First-principles data

## cubic BaMoO$_3$, -1% uniaxial strain along [111]
SG4 results
density of states within about 0.2 eV of the Fermi level: 0.363 states/eV per atom
energy relative to the unstrained cell: 0.988 meV/atom
uniaxial stress, positive in tension: -2.306 GPa

## Cu4SnTe4 (space group I-42m)
GGA-PBEsol results
lowest optical phonon at the zone centre (negative if imaginary): 48.50 cm⁻¹

## Pd$_9$AlIn$_2$ (space group Immm), +2.4% biaxial strain in the (001) plane
r²SCAN results
lattice constant a: 4.230 Å
lattice constant b: 7.472 Å
lattice constant c: 11.95 Å
density: 10.68 g/cm³
mean distance to the nearest neighbour: 2.681 Å
shortest distance from In to its first shell of neighbours: 2.761 Å

## LaFe$_2$Si (space group R-3m)
rVV10 results
calculated band gap: 0.00 eV

## NbTe$_2$Br$_2$ (space group P-1), +4.5% biaxial strain in the (001) plane, other dimensions held
HSE06+D3(BJ) results
calculated smallest direct gap: 1.245 eV

## BaCd3Se4 (space group P63/mmc)
GGA-PBEsol results
volume: 24.8 Å³/atom

## CoRhFeGa (space group Pmmm)
MACE-MPA-0 (machine-learned potential) results
highest zone-centre vibration of the computed cell: 277.3 cm⁻¹
energy of mixing from Co2FeGa and Rh2FeGa in the P4/mmm structure: 26.89 meV/atom

## SiSe$_2$ (space group Pa-3)
LDA+SOC results
density of states within about 0.4 eV of the Fermi level: 0.407 states/eV per atom

## alpha-PbO2 (space group Pbcn)
GGA-PBEsol results
volume: 13.7 Å³/atom
measured: volume 13.49 Å³/atom (diffraction)

## AlTe (space group F-43m)
rev-vdW-DF2 results
density of states within about 0.2 eV of the Fermi level: 1.101 states/eV per atom
mean Fermi velocity: 4.253 10⁵ m/s
energy relative to the R3m structure: 462.8 meV/atom

## Au2Al3 (space group P-3m1)
r2SCAN-L results
formation energy: -0.27 eV/atom

## thortveitite (Sc$_2$Si$_2$O$_7$), +3% biaxial strain in the (100) plane, other dimensions held
r2SCAN+D3(BJ)-ATM results
energy relative to the unstrained cell: 23.38 meV/atom
mean in-plane stress, positive in tension: 10.37 GPa

## AgCu2AsS4 (space group Pmn21)
HSE results
calculated smallest direct gap: 1.158 eV

## ZrV$_2$C$_2$ (space group R-3m)
r2SCAN+SOC results
density of states within about 0.2 eV of the Fermi level: 0.377 states/eV per atom

## In$_3$GaAs$_2$Sb$_2$ (space group Cm)
HISS+SOC results
calculated band gap: 0.25 eV

## MnAu$_4$ (space group I4/m)
HSE results
calculated band gap: 0.00 eV

## TiTaMoRu$_3$ (space group P3m1)
r²SCAN results
density of states within about 0.2 eV of the Fermi level: 1.178 states/eV per atom
Drude plasma energy (mean over directions): 3.752 eV
Drude plasma energy (in the basal plane): 3.590 eV
Drude plasma energy (along c): 4.056 eV
resistivity times mean free path, ρλ (mean over directions): 9.792 10⁻¹⁶ Ω m²
resistivity times mean free path, ρλ (in the basal plane): 10.39 10⁻¹⁶ Ω m²

## Cs$_2$Rb$_2$K$_3$NaS$_4$ (space group Fmm2)
MVS results
calculated smallest direct gap: 3.243 eV

## Sr$_2$Pd$_2$FeRuGe$_4$ (space group C222)
SevenNet-l3i5 (machine-learned potential) results
formation energy: -0.55 eV/atom

## L12 TaRh$_3$ (space group Pm-3m), +4.5% shear strain between [110] and [001]
HSE results
remark: without LO-TO splitting
highest zone-center phonon: 266 cm-1

## chalcopyrite CdSnAs$_2$, -0.5% biaxial strain in the (100) plane
PET-OMat-S (machine-learned potential) results
remark: without LO-TO splitting
highest zone-center phonon: 212 cm-1

## KRbHgTe (space group F-43m)
WC results
formation energy: -0.72 eV/atom

## Al6TeO12 (space group R-3)
HSEsol results
elastic constant C13: 174.5 GPa
elastic constant C33: 375.6 GPa
elastic constant C44: 162.0 GPa
Poisson's ratio (Hill average): 0.276
longitudinal speed of sound in a polycrystal: 9.400 km/s
transverse speed of sound in a polycrystal: 5.229 km/s

## CrCdGaF$_6$ (space group P312)
r²SCAN results
electron effective mass: 1.58 m_e